First-principles data

* half-Heusler TiNiGe [F$\bar{4}$3m, #216]: PW91 theoretical band gap 0.6 eV
* HfCrSb$_{2}$ (hafnium chromium antimonide) [P$\bar{3}$m1, #164], at the lattice parameters of TiCrSb$_{2}$: GGA-PBEsol density of states within about 0.2 eV of the Fermi level 0.478 states/eV per atom, mean Fermi velocity 2.934 10⁵ m/s, spin polarisation near the Fermi level -4.03 %, largest spin moment on one atom 2.170 μB
* intermetallic HfMo$_{2}$ [Fd$\bar{3}$m, #227], uniaxial strain ∥ [110]: +1%: r²SCAN volume 18 Å³/atom; vs experiment: unstrained HfMo2 (Fd-3m): volume 17.90 Å³/atom (diffraction)
* B2 BePd [Pm$\bar{3}$m, #221]: r²SCAN (remark: doubtful) density of states within about 0.4 eV of the Fermi level 0.322 states/eV per atom
* KLaNb$_{2}$O$_{6}$ (potassium lanthanum niobium oxide) [P4/mmm, #123]: GGA-PBE volume 13 Å³/atom
* CdZnSn2O6 [R3]: PBE+D3 volume 13 Å³/atom
* Sn2CdSeTe2 [P3m1], on the lattice of Sn2GeSeTe2: PET-OMat-S (machine-learned potential) (remark: without LO-TO splitting) top optical phonon 141 cm-1
* LiSbSe$_{2}$ [R$\bar{3}$m, #166]: WC elastic constant C11 94.78 GPa, elastic constant C12 26.81 GPa, elastic constant C33 64.22 GPa
* MgCdZnSe$_{3}$ (magnesium cadmium zinc selenide) [P3m1, #156]: PET-OMAD-S+D3(BJ) (machine-learned potential) bulk modulus 56 GPa
* PbSe, sheet, +1% uniaxial strain in its plane, at right angles to a shortest lattice vector: r²SCAN electron affinity 3.0 eV
* Pt2Si [I4/mmm], +2.4% biaxial strain in the (110) plane: MACE-MPA-0 (machine-learned potential) (remark: doubtful) energy relative to the unstrained cell 11.81 meV/atom, mean in-plane stress, positive in tension 5.189 GPa
* GaBNP [P3m1], at 10 GPa: PBE0@PBE theoretical band gap 2.2 eV
* Na2Mg2CS [P4mm], +1.5% biaxial strain in the (001) plane: GGA-PBEsol strain normal to the (001) plane -1.003 %
* 1T-HfS$_{2}$ [P$\bar{3}$m1, #164]: PBE+D3(BJ) (remark: without LO-TO splitting) top optical phonon 333 cm-1; vs experiment: highest zone-centre phonon 336 cm⁻¹ (single crystal, Raman scattering)
* Sc$_{4}$InAlN$_{6}$ (scandium indium aluminum nitride) [C2/m, #12], uniaxial strain ∥ [001]: +1%: GGA-PBE energy relative to the unstrained cell 1.198 meV/atom, uniaxial stress, positive in tension 3.385 GPa
* CrTaS2Se2 [P3m1], +1.5% biaxial strain in the (0001) plane: r2SCAN+rVV10 volume 20 Å³/atom